TiMo4Al3 in I4/mmm by DFT-PBEsol (remark: without LO-TO splitting) => ω_max(Γ) 378 cm⁻¹
alpha-ThSi2-type lanthanum disilicide by PBEsol+SOC => DOS near E_F (about ±0.2 eV) 0.512 states/eV per atom
In4Al3NP6 in R3m, in the Ga4Al3NP6 lattice by SevenNet-0 (machine-learned potential) (remark: without LO-TO splitting) => ω_max(Γ) 492 cm⁻¹
orthorhombic nickel germanide in Pnma, [001] axis strained uniaxially by -1% by DFT (LDA) => DOS near E_F (about ±0.2 eV) 0.281 states/eV per atom, E_strained − E_unstrained 0.532 meV per atom, longitudinal stress in uniaxial tension (+) or compression (−) -1.337 GPa
In2PAs in I-42d by DFT-HSE06 => computed bandgap 0.86 eV
Mo4ZnSiC2 in P-6m2, in the Mo4ZnGaC2 lattice by DFT-HSE06 (remark: doubtful: the average over energy may be far from the value at the Fermi level itself, and can even change the other way) => DOS near E_F (about ±0.2 eV) 0.362 states/eV per atom
RuPt7 in Fm-3m by DFT-PBEsol (remark: without LO-TO splitting) => ω_max(Γ) 205 cm⁻¹
Au5Al in Cmmm by DFT-HSE06 => atomic volume 17.1 Å³ per atom
BaLaPd2P2 in P-3m1, under 1.5 GPa pressure by WC => DOS near E_F (about ±0.2 eV) 0.263 states/eV per atom
MgTaRh2 in P4/mmm, in the MgWRh2 lattice by DFT-r2SCAN => DOS near E_F (about ±0.2 eV) 0.722 states/eV per atom, average Fermi velocity 5.380 10⁵ m/s, direction-averaged Drude plasma frequency 7.028 eV, basal-plane Drude plasma energy ħω_p 6.700 eV, c-axis unscreened plasma energy 7.643 eV, ρ_0λ averaged over transport directions 6.456 10⁻¹⁶ Ω m²
WMoNiAl in F-43m by DFT (LDA) => DOS near E_F (about ±0.2 eV) 0.830 states/eV per atom, average Fermi velocity 3.118 10⁵ m/s
SrPtSeO6 in P312 by r2SCAN+D3(BJ)-ATM (remark: without LO-TO splitting) => ω_max(Γ) 711 cm⁻¹
ZrTiSi in I4/mmm by WC => DOS near E_F (about ±0.2 eV) 0.936 states/eV per atom
Ga2Al3PN4 in R3m by DFT-HSE06 => DOS near E_F (about ±0.2 eV) 0.059 states/eV per atom
ordered Mg0.4Hg0.4Zn0.2S in I-4m2 by DFT-r2SCAN => lowest optical-branch frequency at the BZ center (negative for an imaginary mode) 24.79 cm⁻¹
LaInOTe2 in Pca2_1, in the LaGaOTe2 lattice by DFT-r2SCAN => highest Gamma-point phonon wavenumber of the calculated cell 453.0 cm⁻¹
Hg6S3Se2Te in P3m1, on the lattice of Cd6S3Se2Te by HISS => computed bandgap 0.00 eV
Au (gold) in Fm-3m, [001] axis strained uniaxially by +1.5% by PET-MAD-S 1.6 (machine-learned potential) => atomic volume 17.9 Å³ per atom [measured: unstrained Au (Fm-3m): volume 16.88 Å³/atom (293 K, diffraction)]
9R-barium ruthenate, [11-20] axis strained uniaxially by -2.4% by DFT-PBEsol (remark: doubtful: the average over energy may be far from the value at the Fermi level itself, and can even change the other way) => DOS near E_F (about ±0.4 eV) 0.582 states/eV per atom
MgTiPtPd in F-43m by HSE12s => atomic volume 15.5 Å³ per atom
Ag2CuIn in Pmmm by DFT-PBEsol => formation energy from the elements 0.01 eV atom⁻¹
ordered WRuGe0.5Si3.5 in P4mm by MACE-MPA-0 (machine-learned potential) => Hill shear modulus 91.02 GPa, modulus of elasticity (Hill average) 239.3 GPa, elastic stiffness constant C11 273.8 GPa, elastic stiffness constant C12 192.5 GPa, elastic stiffness constant C13 146.1 GPa, elastic stiffness constant C33 438.5 GPa
Zn2HgSeTe2 in Cm by DFT-HSE06 => lowest optical-branch frequency at the BZ center (negative for an imaginary mode) 35.32 cm⁻¹
Sn3ZnSeTe3 in Amm2 by DFT-r2SCAN => highest Gamma-point phonon wavenumber of the calculated cell 160.0 cm⁻¹